| Compound | Space group | System | Theory | Remark | Static ε_r | experimental value |
|---|---|---|---|---|---|---|
| Cd2Zr3O8 | C2/m, no. 12 | -2.4% axial strain in the [001] direction | GGA-PBEsol | - | 18.9 | - |
| ZnCd4In2S8 | I-4m2, no. 119 | - | r²SCAN | - | 9.5 | - |
| CdHfO3 | R-3 | - | r²SCAN | - | 15.2 | - |
| Be6S5O | P31m, no. 157 | (0001) plane strained biaxially by +1.6% | r²SCAN+D3(BJ) | - | 7.9 | - |
| NiAs-type MgTe | P63/mmc | +1.5% biaxial strain in the (0001) plane | r²SCAN | - | 19.7 | unstrained MgTe (β, wurtzite, P63mc): static permittivity = 6.1 |
| Cd2YBiO6 | R3, no. 146 | - | GGA-PBEsol | doubtful | 17.1 | - |
| KIO3 | R3c, no. 161 | - | r²SCAN | - | 9.3 | KIO3 (P1): static permittivity = 16.9 (at 2 MHz) |
| Mg2SiGeN4 | Pc, no. 7 | - | r²SCAN | - | 8.5 | - |
| ZnSiPSb | Cc | -0.75% biaxial strain in the (001) plane | r²SCAN | doubtful | 13.6 | - |
| In2Al4P5As | P3m1, no. 156 | - | GGA-PBEsol | - | 11.7 | - |
| Al4P2AsSb | I-4 | - | GGA-PBEsol | doubtful | 11.8 | - |
| LaTaN2Se | P4mm, no. 99 | - | GGA-PBEsol | doubtful | 53.7 | - |
| Sr2ZrPbO6 | P2_1/c, no. 14 | - | r²SCAN | - | 24.3 | - |
| CaCdV2O7 | C2, no. 5 | - | GGA-PBEsol | - | 11.0 | - |
| LiTa3O8 | Cm, no. 8 | - | r²SCAN | - | 19.9 | - |
| Sr2HfZrO6 | I4/m | - | r²SCAN+D3(BJ)-ATM | - | 36.8 | - |
| In2Te5 | I4/m, no. 87 | - | r²SCAN | - | 20.8 | - |
| AgAlS2 | P-4m2, no. 115 | pressure: 1 GPa | GGA-PBEsol | - | 8.2 | - |
| Ba2AgO2F | R-3m, no. 166 | - | GGA-PBEsol | - | 11.8 | - |
| Rb4I3BrF4 | Amm2, no. 38 | +0.5% axial strain in the [001] direction | r²SCAN | - | 8.6 | - |
| AlSb | - | - | GGA-PBEsol | - | 13.3 | static permittivity = 12.04 |
| scheelite SrWO4 | I4_1/a, no. 88 | -1.5% axial strain in the [110] direction | GGA-PBEsol | - | 9.5 | unstrained SrWO4 (scheelite, I41/a): static permittivity = 8.1 (ceramic, microwave frequency) |
| NaHSe | P2_1/m, no. 11 | - | GGA-PBEsol | - | 8.6 | - |
| Ag2B2SeTe3 | C2, no. 5 | (001) plane strained biaxially by -1.5% | GGA-PBEsol | doubtful | 12.8 | - |
| Fr2LuAgBr6 | Fm-3m, no. 225 | -0.75% axial strain in the [110] direction | r²SCAN+D3(BJ)-ATM | - | 8.5 | - |
| Ba4PI4Br | C2/m, no. 12 | (100) plane strained biaxially by +0.8% | r²SCAN | - | 8.7 | - |
| CsAg2RhF6 | R-3 | - | GGA-PBEsol | - | 7.0 | - |
| Al4SnSiSe2 | I-4 | - | GGA-PBEsol | doubtful | 15.0 | - |
| ScInW2O8 | P-3m1, no. 164 | pressure: 4 GPa | r²SCAN | - | 12.3 | - |
| ZnAlSbTe | R3m, no. 160 | - | r²SCAN | - | 11.2 | - |
| MgTiF6 | Fm-3m | - | GGA-PBEsol | - | 6.3 | - |
| CsRbAs2F8 | C2 | - | r²SCAN | - | 5.8 | - |